DFT results

With GGA-PBE, we obtain for NaMgSb (sodium magnesium antimonide) (No. 129) a volume per atom of 27.9 Å3/atom. As measured, it has a volume of 27.57 Å³/atom (diffraction).
Calculations on Sr₃Co₂O₅ (strontium cobalt oxide) (No. 12) with r2SCAN+U yield a volume per atom of 15.6 Å3/atom.
With r²SCAN, we obtain for potassium metaarsenate (KAsO₃) (No. 148) a volume per atom of 19.3 Å3/atom. When KAsO3 (P21/c) is measured, the volume is 17.18 Å³/atom (100 K, diffraction).
Calculations on the Hf-Pt-Cu compound HfPtCu (No. 63) with r²SCAN yield a volume per atom of 16.4 Å3/atom.
With r²SCAN, we obtain for europium tantalate (EuTaO₄) (No. 141) a volume per atom of 15.2 Å3/atom.
Calculations on cubic ytterbium difluoride (spin-restricted) with PBE0 yield a volume per atom of 14.8 Å3/atom.
Calculations on the Mg-Cu-Be compound Mg₃Cu₄Be₅ (No. 1) with r²SCAN yield a volume per atom of 11.7 Å3/atom.
Calculations on CaZn₃S₄ (calcium zinc sulfide) (No. 215) with r2SCANh yield a volume per atom of 22.1 Å3/atom.